Formula	Symmetry	System	measured	Method	Remark	Result
Hg7Se3Te4	Cm	neutral Hg vacancy (site 4 of 7), 42-atom cell, from the pure elements	-	PET-OMat-S (machine-learned potential)	-	formation energy 1.38 eV
Ca₃CuIn₃Si₂(101̄0) surface	P6̄2m, no. 189	18.7 Å thin film	-	PBEsol	-	surface energy 0.96 J/m²
Mg₃HfTi₂N₆	C2/m, no. 12	-	-	HSE06	-	formation energy -1.46 eV per atom
Mo₅Cr₄	I4/mmm, no. 139	W_Mo center (14-fold site), x_W = 20%	-	optB86b-vdW	-	density of states within about 0.4 eV of the Fermi level 0.800 states/eV per atom
Mn₃Ga(101̄0) surface	P6₃/mmc, no. 194	8.8 Å thin film	bulk Mn3Ga (tetragonal DO22, I4/mmm): band gap 0 eV (a metal, no gap)	HSE06	not the ground state	calculated band gap 0.00 eV
zinc-blende AlAs	F-43m	-	volume 22.67 Å³/atom (diffraction)	SevenNet-0 (machine-learned potential)	-	volume 23.5 Å³ per atom
YCuIn	P31m, no. 157	Fe_Cu center (next to 3 In and 6 Y), 1 out of 9	-	r2SCAN	doubtful: the k-mesh, or the interpolation on it, may be too coarse	lattice constant a 7.507 Å; lattice constant c 3.868 Å
YScN₂	C2, no. 5	S_N center (site 1 of 3), 1 out of 24	-	rev-vdW-DF2	doubtful: it includes the strain energy of another functional's geometry	substitution energy 0.09 eV